{"formula": "SnSi₂N₄", "sg": "Cc, #9", "xc": "HSE06", "calculated widest gap near the Fermi level [eV]": 3.722, "calculated gap between filled and empty levels [eV]": 3.722}
{"formula": "TiTa₆Nb₂", "sg": "P3̄m1, #164", "case": "(0001) surface, 17.0 Å thin film", "xc": "r2SCAN+SOC", "remark": "doubtful: it includes the strain energy of another functional's geometry", "surface energy [J/m2]": 2.8}
{"formula": "MgZr3Ti2", "sg": "P4/mmm", "case": "neutral Ti vacancy, 24-atom cell, from the pure elements", "xc": "r2SCAN", "defect formation energy [eV]": 2.1}
{"formula": "MgZn3O4", "sg": "Cmcm", "case": "(010) surface, 7.8 Å film", "xc": "r2SCAN", "ionization energy [eV]": 5.1}
{"formula": "TiS₂I₂", "sg": "C2/m, #12", "case": "point defect V_S× (site 1 of 2), 30-atom supercell", "xc": "ωB97X", "calculated widest gap near the Fermi level [eV]": 6.329, "calculated gap between filled and empty levels [eV]": 6.329}
{"formula": "TaMo₂", "sg": "P3̄m1, #164", "case": "point defect V_Mo× (next to 8 Mo), in the molybdenum-rich limit, using a cell of 36 atoms", "xc": "PET-MAD-S 1.6 (machine-learned potential)", "defect formation energy [eV]": 4.5}
{"formula": "Be₆Hg₂MgZn₃Te₁₂", "sg": "Cm, #8", "xc": "r2SCAN+SOC", "remark": "doubtful: it includes the strain energy of another functional's geometry", "energy of mixing from Be3HgZn2Te6 and Be3HgMg2Te6 in the P3m1 structure [meV/atom]": 2.526}
{"formula": "La₂FeCoGe₄", "sg": "Pm, #6", "xc": "r2SCAN", "net moment [μB/atom]": 0.2}
{"formula": "W₄IrRh₃Ni₁₆", "sg": "P4̄3m, #215", "xc": "r2SCAN", "volume [Å³/atom]": 12}
{"formula": "Lu₂PbCl₂", "sg": "R3̄m, #166", "case": "isolated sheet, 2 layers thick", "xc": "HSE06+D3(BJ)", "electron affinity [eV]": 3.2}
{"formula": "infinite-layer CaCuO₂", "case": "point defect W_Ca, 1 out of 8", "xc": "PBEsol", "density of states within about 0.4 eV of the Fermi level [states/eV per atom]": 0.302}
{"formula": "Hf₆RuGa₂", "sg": "P6̄2m, #189", "case": "point defect Cd_Ga, 1 out of 6", "xc": "HSE06", "remark": "doubtful", "substitution energy [eV]": 1.6}
{"formula": "InAlAsSb", "sg": "P3m1, #156", "case": "point defect As_Sb× (next to 4 In), relative to the pure elements, supercell of 32 atoms", "xc": "LDA", "remark": "doubtful: it includes the strain energy of another functional's geometry", "defect formation energy [eV]": -0.3}
{"formula": "alpha-nickel molybdate", "xc": "TASK", "largest spin moment on one atom [μB]": 1.678, "experimental value": "ordered moment 1.62 μB (for Ni, 1.5 K, neutron powder diffraction)"}
{"formula": "Sc₈RuCu₂", "sg": "C2/m, #12", "case": "(110) surface, 8.9 Å thin film", "xc": "HSE06", "work function [eV]": 3.2}
{"formula": "Fe₂Co", "sg": "P3̄m1, #164", "xc": "PET-OMat-S (machine-learned potential)", "elastic constant C44 [GPa]": 77.30, "Poisson's ratio (Hill average)": 0.284, "longitudinal speed of sound in a polycrystal [km/s]": 5.917, "transverse speed of sound in a polycrystal [km/s]": 3.252, "elastic Debye temperature [K]": 478.3}